[r2SCAN] K2UO4 (I4/mmm): E_form = -2.85 eV/atom; vs measured: formation enthalpy -1921 kJ/mol (298.15 K, National Bureau of Standards evaluation of thermochemical measurements)
[HSE06] TlVO3 (Pbcm): computed VBM–CBM gap = 4.35 eV
[HSE06] ZnIn2SnO6 (Ibca): computed min. direct gap = 2.70 eV, theoretical density = 6.86 g/cm³, energy above the convex hull of competing phases = 30 meV atom⁻¹
[r2SCAN] Ni3Si4 (R-3m, #166), B_i center: ΔM_tot of the cell on adding one B atom = 0.00 μB
[r2SCAN] Ta3GaN (Cmcm), (130) surface: E_surf = 1.72 J/m2
[r2SCAN] KO2 (Immm, #71): theoretical density = 2.34 g/cm³, energy above the convex hull of competing phases = -63 meV atom⁻¹, energy of cohesion = 3.12 eV/atom; vs measured: KO2 (I4/mmm): density 2.14 g/cm³ (calculated from lattice constants, X-ray)
[band alignment in G0W0 (on r²SCAN's bands)] Zn2PN3 (Cmc21, #36), (100) surface, atoms: as cut: ionization energy (G0W0) = 5.55 eV, EA (G0W0) = 1.08 eV
[r²SCAN+rVV10] RhNbSi (Pnma, #62), (210) surface: E_surf = 2.73 J/m2
[r2SCAN] Ba2Sn3O8 (C2/m), (110) surface: E_surf = 0.86 J/m2
[r²SCAN+rVV10] AuSb (P63/mmc, #194), (10-11) surface: electron work function = 4.71 eV
[r²SCANh] Mg16SiC7 (Fm-3m, #225): computed VBM–CBM gap = 0.70 eV
[r2SCAN] Sc2Cu2Sr3O5S2 (I4/mmm, #139): K0 = 100 GPa
[r²SCAN+D4] TbBr (R-3m, #166): E_form = -1.47 eV/atom
[r2SCAN] Bi7FeGa16S32 (I4): net magnetic moment μ = 0.05 μB per atom
[r2SCAN] B20 MnSi (P213, #198): theoretical density = 5.83 g/cm³, energy above the convex hull of competing phases = -11 meV atom⁻¹, energy of cohesion = 4.28 eV/atom, density of states at the Fermi level = 0.25 per eV per atom; vs measured: density 5.9 g/cm³ (288 K)
[r2SCAN] AuTa5 (Cmmm, #65), Al as a dilute alloying solute: solution energy of Al relative to its pure element = -0.97 eV, Al dissolution enthalpy under solute-saturated conditions = -0.11 eV, Al impurity relaxation volume Ω_rel = -2.7 Å3
[r2SCAN] Sr2Mg2Ga15 (R-3m): computed VBM–CBM gap = 0.00 eV
[r2SCAN] AgCuPr2 (P4/mmm, #123), V_Cu (q = 0) center, Cu-rich: defect formation enthalpy ΔHf = 0.81 eV
[HSE06] Na2Mg2C12O12·2H2O (P21/c, #14): computed min. direct gap = 4.68 eV
[r2SCAN] IrMnZr (Imma, #74): cell volume per atom = 16.3 A^3/atom
[r²SCAN, quasi-harmonic to first order] TiZr2O6 (Pbcn, #60): average linear CTE at 300 K (r2SCAN) = 12.1 10⁻⁶/K, average linear thermal expansion coefficient from 300 to 1000 K calculated with r2SCAN = 13.6 10⁻⁶/K, r2SCAN-calculated mean Grüneisen constant at 300 K = 1.94, (∂P/∂T)_V at 300 K (r2SCAN) = 5.47 MPa/K
[r²SCAN+rVV10] Y3AsTe3 (P21/m): E_form = -1.67 eV/atom
[r²SCAN+rVV10] CdLa2O2Se2 (P42/nmc, #137): modulus of elasticity in shear = 37 GPa, Young's modulus = 95 GPa
[r2SCAN] Au3Mg2 (I4/mmm, #139), (110) surface: E_surf = 0.82 J/m2